Calculated properties

GGA-PBE gives thortveitite-type In2Si2O7 a lattice constant a of 6.720 Å, a lattice constant b of 8.753 Å, a lattice constant c of 4.765 Å, a density of 4.835 g/cm³, a mean distance to the nearest neighbour of 1.733 Å and a β of the conventional cell of 102.9 °. Measurements on it find a = 6.626, b = 8.604, c = 4.707 Å (single crystal, 300 K, single-crystal X-ray diffraction, on the paper's own axes) and a density of 5112 kg/m³.
PBE+D3(BJ) predicts that WMoS2Te2 (No. 156) (ε_biax = +0.75% in the (0001) plane) has a lattice constant a of 3.345 Å, a lattice constant c of 12.92 Å, a density of 7.947 g/cm³, a mean distance to the nearest neighbour of 2.524 Å, a shortest distance from Mo to its first shell of neighbours of 2.426 Å and a longest distance from Mo to its first shell of neighbours of 2.710 Å.
PBE+U gives betaII-Li2FeSiO4 a lattice constant a of 6.335 Å, a lattice constant b of 5.387 Å and a lattice constant c of 5.003 Å. In experiments on it, a = 6.278, b = 5.351, c = 4.972 Å (diffraction, on the paper's own axes).
GGA-PBEsol gives Zr2Ni (I4/mcm) (at 4 GPa) a lattice constant a of 6.368 Å, a lattice constant c of 5.085 Å, a density of 7.768 g/cm³, a mean distance to the nearest neighbour of 2.649 Å, a shortest distance from Zr to its first shell of neighbours of 2.703 Å and a longest distance from Zr to its first shell of neighbours of 3.373 Å. Experiment gives Zr2Ni (I4/mcm) at ambient pressure a density of 7.234 g/cm³ (single crystal, 293 K). Experiment gives Zr2Ni (I4/mcm) at ambient pressure a = 6.477, c = 5.241 Å (diffraction).
r²SCAN gives InAl2PAs2 (No. 44) a lattice constant a of 4.051 Å, a lattice constant b of 4.068 Å, a lattice constant c of 17.27 Å, a density of 4.079 g/cm³ and a mean distance to the nearest neighbour of 2.454 Å.
rev-vdW-DF2 predicts that Fe2PCl (No. 99) has a lattice constant a of 3.439 Å, a lattice constant c of 5.664 Å, a density of 4.416 g/cm³, a mean distance to the nearest neighbour of 2.313 Å, a shortest distance from P to its first shell of neighbours of 2.283 Å and a longest distance from P to its first shell of neighbours of 2.283 Å.
GGA-PBE predicts that rock-salt VN (No. 225) has a lattice constant a of 4.118 Å, a density of 6.176 g/cm³, a mean distance to the nearest neighbour of 2.059 Å and a shortest distance from V to another atom of 2.059 Å. Measurements on VN (Fm-3m) find a = 4.14 Å (cF8) and a density of 6.11 g/cm³ (cubic).
GGA-PBEsol gives beta-MnO2 (ε_biax = -1% in the (001) plane) a lattice constant a of 4.332 Å, a lattice constant c of 2.853 Å, a density of 5.393 g/cm³, a mean distance to the nearest neighbour of 1.861 Å, a shortest distance from Mn to its first shell of neighbours of 1.861 Å and a longest distance from Mn to its first shell of neighbours of 1.865 Å. When unstrained MnO2 (pyrolusite, P42/mnm) is measured, the density is 5 g/cm³. When unstrained MnO2 (β, rutile type, P42/mnm) is measured, a = 4.395, c = 2.86 Å.
GGA-PBE gives Ni3SO6 (R3) (+1.5% biaxial strain in the (0001) plane) (remark: not the ground state) a lattice constant a of 5.025 Å, a lattice constant c of 13.35 Å, a density of 5.191 g/cm³, a mean distance to the nearest neighbour of 1.815 Å, a shortest distance from S to its first shell of neighbours of 1.636 Å and a longest distance from S to its first shell of neighbours of 1.867 Å.
GGA-PBE predicts that Ta2TiCo9 (No. 164) (+2.4% strain applied along the [0001] axis) has a lattice constant a of 5.089 Å, a lattice constant c of 6.407 Å, a density of 10.87 g/cm³, a mean distance to the nearest neighbour of 2.537 Å, a shortest distance from Ti to its first shell of neighbours of 2.544 Å and a longest distance from Ti to its first shell of neighbours of 2.573 Å.
GGA-PBE gives Ba2CaMoO6 (Fm-3m) a lattice constant a of 8.456 Å, a density of 5.567 g/cm³, a mean distance to the nearest neighbour of 2.183 Å, a shortest distance from Ba to its first shell of neighbours of 2.995 Å and a longest distance from Ba to its first shell of neighbours of 2.995 Å. In the lab, it shows a = 8.38 Å (diffraction).
r²SCAN gives NiAuAg6In4 (No. 8) (ε_biax = +2% in the (010) plane) a lattice constant a of 10.38 Å, a lattice constant b of 9.460 Å, a lattice constant c of 5.226 Å, a density of 10.13 g/cm³, a mean distance to the nearest neighbour of 2.822 Å and a shortest distance from In to its first shell of neighbours of 2.750 Å.